First-principles data

With r2SCAN meta-GGA, we obtain for NaTbSeS (#160) a formation energy of -2.06 eV/atom.
Calculations on CuPdO2 (#53) with r2SCAN+U yield a formation energy of -0.77 eV/atom.
With r2SCAN meta-GGA, we obtain for Sc5InGa3 (#193) a formation energy of -0.56 eV/atom.
Calculations on Li2USnCl8 (#2) with r2SCAN+U yield a formation energy of -1.81 eV/atom.
Calculations on Cs3Rb3CdI8 (R-3m) with r2SCAN+rVV10 yield a formation energy of -1.50 eV/atom.
Calculations on Pa2NiSi3 (#25) with r2SCAN meta-GGA yield a formation energy of -0.67 eV/atom.
With r2SCAN+rVV10, we obtain for C5H8N2O (#2) a formation energy of -0.23 eV/atom.
Calculations on Fe3Pd5 (#65) with r2SCAN meta-GGA yield a formation energy of -0.13 eV/atom.
Calculations on Na3Sm2TmS6 (#12) with r2SCAN meta-GGA yield a formation energy of -2.12 eV/atom.
Calculations on Ba2SrCaPd (#123) with r2SCAN meta-GGA yield a formation energy of -0.27 eV/atom.
With r2SCAN meta-GGA, we obtain for LaMgInGe2 (#156) a formation energy of -0.62 eV/atom.
Calculations on Au6In3Al (#11) with r2SCAN meta-GGA yield a formation energy of -0.22 eV/atom.
With r2SCAN meta-GGA, we obtain for Y3CoAl (#12) a formation energy of -0.17 eV/atom.
With r2SCAN+U, we obtain for Ca2TiVO6 (#11) a formation energy of -3.19 eV/atom.
Calculations on Ca12AuZn6 (#204) with r2SCAN meta-GGA yield a formation energy of -0.19 eV/atom.
Calculations on K2LiCu3F12 (#5) with r2SCAN meta-GGA yield a formation energy of -2.17 eV/atom.
With r2SCAN+rVV10, we obtain for C8H6N4 (#2) a formation energy of 0.13 eV/atom.
With r2SCAN meta-GGA, we obtain for CeHf2N4 (Cmcm) a formation energy of -1.82 eV/atom.
With r2SCAN meta-GGA, we obtain for MgTi4Se8 (#12) a formation energy of -1.35 eV/atom.
Calculations on SrNi2Si (#59) with r2SCAN meta-GGA yield a formation energy of -0.51 eV/atom.
Calculations on VMoGe4 (C2/m) with r2SCAN meta-GGA yield a formation energy of -0.09 eV/atom.
Calculations on BaZrWN4 (#11) with r2SCAN meta-GGA yield a formation energy of -1.14 eV/atom.
Calculations on Cs6OsP4 (#186) with r2SCAN+rVV10 yield a formation energy of -0.45 eV/atom.
With r2SCAN meta-GGA, we obtain for CaZrIr2Al (I-4m2) a formation energy of -0.81 eV/atom.
Calculations on B33 ZrAl with r2SCAN meta-GGA yield a formation energy of -0.52 eV/atom. As measured, ZrAl (Cmcm) has a formation enthalpy of -106 kJ/mol (Knudsen effusion).
Calculations on Ba6Ag2In (#71) with r2SCAN meta-GGA yield a formation energy of -0.26 eV/atom.
Calculations on Co2Ni9Ir (#123) with r2SCAN meta-GGA yield a formation energy of 0.02 eV/atom.
With r2SCAN+U, we obtain for PbVO(PO4) (#2) a formation energy of -2.34 eV/atom.
Calculations on BaCeBS4 (P21/m) with r2SCAN meta-GGA yield a formation energy of -1.81 eV/atom.
With r2SCAN meta-GGA, we obtain for Cs3CaCd2F9 (P-3m1) a formation energy of -3.07 eV/atom.
Calculations on CaSi(BO3)2 (R-3) with r2SCAN meta-GGA yield a formation energy of -2.90 eV/atom.
With r2SCAN meta-GGA, we obtain for MnPd2Ag (#123) a formation energy of -0.31 eV/atom.